{"compound": "hexagonal Sc₃CuIn₃Si₂", "space_group": "P6̄2m, no. 189", "method": "PET-OMAD-S (machine-learned potential)", "ΔEf [eV/atom]": -0.49}
{"compound": "GaAl5N3As3", "space_group": "P3m1", "method": "r2SCAN", "D(E) averaged from about 0.4 eV below to about 0.4 eV above EF [states/eV per atom]": 0.072}
{"compound": "trigonal NbVRuC", "space_group": "P3̄m1, no. 164", "method": "r2SCAN", "D(E) averaged from about 0.2 eV below to about 0.2 eV above EF [states/eV per atom]": 0.717}
{"compound": "NiGe", "space_group": "P213", "method": "r²SCAN+SOC", "average volume per atom [Å^3/atom]": 12.7, "lab value": "NiGe (Pnma): volume = 13.40 Å³/atom (diffraction)"}
{"compound": "triclinic ordered AgAlSeTe₀.₅S₀.₅", "space_group": "P1, no. 1", "method": "PBEsol", "remark": "without LO-TO splitting", "maximum zone-center phonon frequency (no LO-TO splitting) [1/cm]": 401}
{"compound": "In5Al2As5Sb2", "space_group": "R3m", "method": "PBEsol", "ΔEf [eV/atom]": -0.18}
{"compound": "Y2In3Ga3N8", "space_group": "P3m1", "method": "LDA", "remark": "doubtful: it includes the strain energy of another functional's geometry", "ΔEf [eV/atom]": -0.73}
{"compound": "rhombohedral Sr₂BiI", "space_group": "R3̄m, no. 166", "method": "BLYP", "average volume per atom [Å^3/atom]": 45.0}
{"compound": "cubic CuAl", "space_group": "Pm3̄m, no. 221", "method": "PET-OMat-S (machine-learned potential)", "highest Γ-point phonon frequency of the simulation cell [1/cm]": 312.8}
{"compound": "trigonal TiMo₃N₄", "space_group": "P3̄m1, no. 164", "method": "MACE-MPA-0 (machine-learned potential)", "remark": "without LO-TO splitting", "maximum zone-center phonon frequency (no LO-TO splitting) [1/cm]": 589}
{"compound": "AlSb", "space_group": "F-43m", "system": "-1.5% biaxial strain in the (110) plane", "method": "r2SCAN", "E_strained − E_unstrained [meV atom⁻¹]": 4.905, "direction-averaged in-plane stress σip (positive for tension) [GPa]": -1.797}
{"compound": "Sr4Sb2O", "space_group": "I4mm", "system": "+1% uniaxial strain along [001]", "method": "MN12-SX", "computed smallest valence-to-conduction band gap at the same k-point [eV]": 1.751}